RhGeRuO6 in P42nm by r²SCAN => formation energy -1.3 eV/atom
CsTlGeOSe2 in C2/m by r2SCAN+rVV10 => formation energy -1.1 eV/atom
cubic perovskite NaTaO3 by r²SCAN => formation energy -2.9 eV/atom; vs experimental value: NaTaO3 (orthorhombic perovskite, Pnma): formation enthalpy = -1378 kJ/mol, or -2.856 eV/atom (powder, 298 K, oxide melt solution calorimetry with thermochemical cycle)
skutterudite Sn3Ir2Te3 in R-3 by r2SCAN+rVV10 => formation energy -0.5 eV/atom
Sr3CrSb2O9 in P-3m1 by r2SCAN+U => formation energy -2.5 eV/atom
Sc3Cu2Si4 in C2/m, monoclinic by r²SCAN => formation energy -0.7 eV/atom
MgCd2PuO6 in R3, rhombohedral by r2SCAN+U => formation energy -2.2 eV/atom
Hf2RuAl3 in P6_3/mmc, hexagonal by r²SCAN => formation energy -0.7 eV/atom
LiScP2S6 in P-31c, trigonal by r2SCAN+rVV10 => formation energy -1.0 eV/atom
Cu2ZrSi in Cmcm, orthorhombic by r²SCAN => formation energy -0.5 eV/atom
Cs3Li2SnI9 in P-3m1, trigonal by r2SCAN+rVV10 => formation energy -1.2 eV/atom
Hf4MnBi2 in I4/mcm, tetragonal by r²SCAN => formation energy -0.3 eV/atom
MnNi4 in Immm, orthorhombic by r²SCAN => formation energy -0.1 eV/atom
Rb4InAsCl12 in P4/mmm, tetragonal by r2SCAN+rVV10 => formation energy -1.7 eV/atom
CsSi3O6(OH) in P2_12_12_1, orthorhombic by r²SCAN => formation energy -2.7 eV/atom
Na3Dy3HfS8 in R-3m by r²SCAN => formation energy -2.1 eV/atom
Ca3CuAl3Si2 in P-62m, hexagonal by r²SCAN => formation energy -0.4 eV/atom
Sc2AuSi in Amm2, orthorhombic by r²SCAN => formation energy -0.8 eV/atom
HfIr in P2_1/m, monoclinic by r²SCAN => formation energy -1.0 eV/atom; vs experimental value: HfIr (phase not stated): formation enthalpy = -196.1 kJ/mol (crystal structure not reported)
C17H14N2O in P-1 by r2SCAN+rVV10 => formation energy 0.0 eV/atom
C8H6IN3 in Pna2_1, orthorhombic by r2SCAN+rVV10 => formation energy 0.1 eV/atom
double perovskite Sr2CuIrO6 by r²SCAN => formation energy -1.8 eV/atom
LaAuInGa in F-43m by r²SCAN => formation energy -0.6 eV/atom
double perovskite Ca2AlNbO6 by r²SCAN => formation energy -3.3 eV/atom